Calculated properties

Compound, Space group, Case, Theory, Remark, Highest phonon wavenumber at q = 0 (without LO–TO splitting) [1/cm], experimental value
RuS₂, #205, on the lattice of FeS2, DFT-PBEsol, without LO-TO splitting, 531, -
HgS, #186, -, Stillinger-Weber (force field), without LO-TO splitting, 349, HgS (P3121): highest zone-centre phonon = 342 cm⁻¹ (Raman and infrared spectroscopy)
NbMo, #65, -1.5% biaxial strain in the (100) plane, DFT-PBEsol, without LO-TO splitting, 267, -
fluorite-type NiSi₂, -, -0.75% uniaxial strain along [110], GFN1-xTB (tight binding), without LO-TO splitting, 210, -
Nb3CN2, P-3m1, -, MACE-MPA-0 (machine-learned potential), without LO-TO splitting, 583, -
NiSi, #59, -, DFT-PBEsol, without LO-TO splitting, 416, "NiSi (Pnma): highest zone-centre phonon = 398 cm⁻¹ (film, Raman scattering at room temperature)"
Ag2CuAl, P4/mmm, at 16 GPa, MACE-MPA-0 (machine-learned potential), without LO-TO splitting, 311, -
Au₅HI₄, #139, -, rVV10, without LO-TO splitting, 132, -
MgZnO2, R-3m, "+4.5% uniaxial strain along [0001], other dimensions held", DFT-PBE, without LO-TO splitting, 490, -
Mn₃NCl₃, #221, -, PET-OMat-S (machine-learned potential), without LO-TO splitting, 264, -
ordered Ga₀.₇₅Al₀.₂₅As, #8, -0.5% biaxial strain in the (001) plane, GFN1-xTB (tight binding), without LO-TO splitting, 328, -
Y₄P₂O₃, #187, -, SevenNet-0+D3(BJ) (machine-learned potential), without LO-TO splitting, 548, -
half-Heusler TiCoSb, -, -2.4% uniaxial strain along [110], DFT-PBEsol, without LO-TO splitting, 276, "unstrained TiCoSb (half-Heusler, F-43m): highest zone-centre phonon = 264 cm⁻¹ (300 K, Raman spectroscopy)"
TiSiC₂, #186, -, DFT (r2SCAN), without LO-TO splitting, 816, -
InAlAsSb, P3m1, -0.75% biaxial strain in the (10-10) plane, SevenNet-0 (machine-learned potential), without LO-TO splitting, 305, -
ordered Sn₀.₅Ge₀.₅O₂, #14, -, PET-MAD-S 1.6 (machine-learned potential), without LO-TO splitting, 736, -
GaB₂N₃, #44, -, PET-OMAD-S (machine-learned potential), without LO-TO splitting, 946, -
SnTi₃S₈, #81, -, DFT-PBEsol, without LO-TO splitting, 444, -
2H-SiC, P63mc, started as wurtzite, DFT-PBEsol, without LO-TO splitting, 828, "SiC (3-layer polytype, F-43m): highest zone-centre phonon = 795 cm⁻¹ (Raman)"
wurtzite BP, P63mc, -, PW91, without LO-TO splitting, 796, "BP (zinc blende, F-43m): highest zone-centre phonon = 794 cm⁻¹ (300 K, Raman scattering)"
Hf₄AuMgAl₆, #12, -, MACE-MPA-0 (machine-learned potential), without LO-TO splitting, 441, -
LiO₄Cl, #63, -, MACE-MPA-0 (machine-learned potential), without LO-TO splitting, 1046, -
HfTa3O8, Cmmm, -, SevenNet-l3i5 (machine-learned potential), without LO-TO splitting, 489, -
GeSi₅, #157, -, PET-OMat-S (machine-learned potential), without LO-TO splitting, 492, -
SnSi₂O₆, #5, "+3% uniaxial strain along [100], other dimensions held", DFT-PBEsol, without LO-TO splitting, 1055, -
ZrTe₂, #164, -, vdW-DF, without LO-TO splitting, 199, -
LiRhIn₂, #225, -, DFT (r2SCAN), without LO-TO splitting, 333, -
Mn6AlSnC2, P4/mmm, -, SevenNet-0 (machine-learned potential), without LO-TO splitting, 620, -
ordered InGa₀.₅Al₀.₅O₃, #187, at 2 GPa, DFT (r2SCAN), without LO-TO splitting, 751, -
RuNi2Si6, P-3m1, -, SevenNet-0 (machine-learned potential), without LO-TO splitting, 360, -
ordered GeS₀.₅Se₁.₅, #5, -, PET-MAD-S 1.6 (machine-learned potential), without LO-TO splitting, 357, -
BaSr2Zr3O9, P-3m1, -, DFT-PBEsol, without LO-TO splitting, 814, -